| compound | symmetry | system | functional | remark | result | experimental value |
|---|---|---|---|---|---|---|
| L12 Ag3In | - | - | PBEsol | - | density 10.26 g/cm^3; nearest-neighbor distance averaged over all atoms 2.927 Å; a-axis lattice constant 4.140 Å; mean In-site bond distance (CN = 12) 2.927 Å | a = 4.144 Å (diffraction) |
| trigonal hafnium tantalum selenide (HfTaSe4) | P-3m1 | (0001) biaxial strain, ε_∥ = +1.5%, ε_⊥ = 0 | MS-PBEl | - | density of electronic states g(E) within roughly 0.2 eV on either side of the Fermi level 0.407 states/eV per atom | - |
| Pt3SSe3Te2 | Cm | -1% biaxial strain in the (001) plane | PBEsol | - | longest center-to-vertex distance in the S coordination polyhedron 2.419 Å; (001) out-of-plane strain 1.637 % | - |
| rhombohedral nickel indium tin sulfide (Ni3InSnS2) | R-3m | (0001) biaxial strain, ε_∥ = +1.5%, ε_⊥ = 0 | PET-MAD-S 1.6 (machine-learned potential) | - | E(ε) − E(0) 3.586 meV per atom; mean in-plane stress σ_∥ (positive = tensile) 2.275 GPa | - |
| tetragonal intermetallic TaCo | P4/mmm | - | PBEsol | not the ground state | density of electronic states g(E) within roughly 0.2 eV on either side of the Fermi level 1.092 states/eV per atom; Fermi velocity averaged over the Fermi surface 2.512 10⁵ m/s; degree of spin polarisation around E_F -1.86 %; maximum spin magnetic moment on a single atom 1.329 μ_B | - |
| Pt4SiGe3 | Pm | -1% biaxial strain in the (100) plane | r2SCAN | - | density of electronic states g(E) within roughly 0.2 eV on either side of the Fermi level 0.228 states/eV per atom; E(ε) − E(0) 2.464 meV per atom; mean in-plane stress σ_∥ (positive = tensile) -2.336 GPa | - |
| monoclinic intermetallic Cu3Ag3Sn2Bi2 | Pm | - | optB88-vdW | doubtful: it includes the strain energy of another functional's geometry | formation enthalpy 0.11 eV/atom | - |
| tetragonal Tb2O2S (terbium oxysulfide) | I4/mmm | - | r2SCAN | - | m_h* (harmonic average over directions) 2.499 m_0; maximum spin magnetic moment on a single atom 5.815 μ_B | Tb2O2S (P-3m1): ordered moment = 7.2 μB (single crystal, for Tb, 4.2 K, single-crystal neutron diffraction) |
| rhombohedral intermetallic Fe7Re6 | R-3m | - | PET-OMat-S (machine-learned potential) | - | V/N 12.4 Å^3/atom | - |
| SnZr3S4Se4 | P3m1 | - | r2SCAN+rVV10 | doubtful: it includes the strain energy of another functional's geometry | formation enthalpy -1.37 eV/atom | - |
| tetragonal niobium vanadium oxide (NbV2O6) | P42/mnm | - | r2SCAN | - | formation enthalpy -2.80 eV/atom | - |
| ScBN2 | P3m1 | - | rMS-RPBEl | doubtful | electron effective mass 0.28 m_0 | - |
| cubic barium copper titanium hydride (BaCuTiH6) | F-43m | at the lattice parameters of SrCuTiH6 | PBEsol | - | nearest-neighbor distance averaged over all atoms 1.895 Å; mean Ba-site bond distance (CN = 12) 2.618 Å | - |
| rhombohedral InMgO6ScSi | R3 | at the lattice parameters of MgAlInSiO6 | HSE12s | doubtful | m_h* (harmonic average over directions) 1.691 m_0 | - |
| tetragonal chromium nitride (Cr4N3) | I4/mmm | - | r2SCAN | - | density 5.955 g/cm^3; nearest-neighbor distance averaged over all atoms 2.047 Å; a-axis lattice constant 4.129 Å; lattice constant c 8.177 Å; average Cr-site bond length (first coordination sphere) 2.059 Å | - |
| rhombohedral InSbTeZn | R3m | - | PET-OMAD-S (machine-learned potential) | - | lowest Γ-point phonon frequency excluding acoustic modes (imaginary reported as negative) 41.16 cm^-1 | - |
| Sn3S2Se2Te2 | P3m1 | - | r2SCAN+D3(BJ) | - | formation enthalpy -0.33 eV/atom | - |
| ThCr2Si2-type BaCu2S2 | - | +1.5% [110] uniaxial strain, lateral dimensions fixed | PBE0 | - | theoretical energy band gap 1.64 eV | unstrained BaCu2S2 (α, Pnma): band gap = 2.3 eV |
| ZrMnRhGe | F-43m | on the lattice of TiMnRhGe | PBEsol | - | theoretical smallest direct gap 0.283 eV | - |
| L12 CoPt3 | - | +1% [001] uniaxial strain, lateral dimensions fixed | PBEsol | - | density of electronic states g(E) within roughly 0.2 eV on either side of the Fermi level 1.393 states/eV per atom; Fermi velocity averaged over the Fermi surface 3.300 10⁵ m/s; degree of spin polarisation around E_F -40.35 %; maximum spin magnetic moment on a single atom 1.924 μ_B; magneto-crystalline anisotropy energy per atom (positive values indicate an easy axis) 0.043 meV per atom; MCA energy density (+ easy axis, − easy plane) 0.490 MJ/m³ | Co0.25Pt0.75 (alloy, disordered fcc, Fm-3m): magnetic anisotropy constant = 0.25 MJ/m³ (perpendicular anisotropy energy, (111)-textured 200 Å-class film grown at 200 °C on Pt underlayer); unstrained CoPt3 (L1_2 ordered, Pm-3m): ordered moment = 1.64 μB (for Co, bulk, chemically ordered, polarized neutron scattering) |
| WRuCu | I4mm | - | r2SCAN | - | a-axis lattice constant 3.136 Å; lattice constant c 8.399 Å; density 14.01 g/cm^3; nearest-neighbor distance averaged over all atoms 2.617 Å; min. W–1NN distance 2.615 Å; longest center-to-vertex distance in the W coordination polyhedron 3.136 Å | - |
| tetragonal intermetallic SrNiGa3 | I4mm | - | PET-OMat-S (machine-learned potential) | - | formation enthalpy -0.43 eV/atom | - |
| tetragonal uranium copper phosphide (UCuP2) | I4/mmm | +4.5% biaxial strain parallel to (001) | AM05 | - | magnetization M 0.34 μB per atom | unstrained UCuP2 (I4/mmm): saturation moment per atom = 0.245 μB (single crystal, magnetisation) |
| SrPb2Te3 | Immm | - | EV93 | - | theoretical smallest direct gap 1.650 eV | - |
| Pb2SeTe | R-3m | - | LDA | - | total energy with respect to the Imma-ordered phase -14.13 meV per atom | - |
| monoclinic Co4GeNi4Si3 | Pm | at the lattice parameters of Pt4Co4Si3Ge | r2SCAN | - | magnetization M 0.47 μB per atom | - |
| monoclinic magnesium aluminum phosphide (Mg3Al2P4) | C2/c | under 3 GPa pressure | PBEsol | - | median optical excitation energy 4.250 eV | - |
| trigonal Bi2GeSb2Te7 | P3m1 | - | r2SCAN+rVV10 | - | m_h* (harmonic average over directions) 0.140 m_0 | - |
| trigonal ZnO (zinc monoxide) | P3m1 | under uniaxial strain of -1.2% in the [11-20] direction | PBEsol | - | V/N 11.8 Å^3/atom | unstrained ZnO (P63mc): volume = 11.90 Å³/atom (293 K, diffraction) |
| cubic Bi3Ga4P | P-43m | - | TASK | - | theoretical energy band gap 0.00 eV | - |
| orthorhombic B4GaP4Sb | Imm2 | - | HSE06 | doubtful | theoretical smallest direct gap 0.397 eV | - |
| orthorhombic BiC2P3Y8 | Amm2 | - | PET-OMat-S (machine-learned potential) | without LO-TO splitting | highest optical phonon frequency at Γ 567 cm^-1 | - |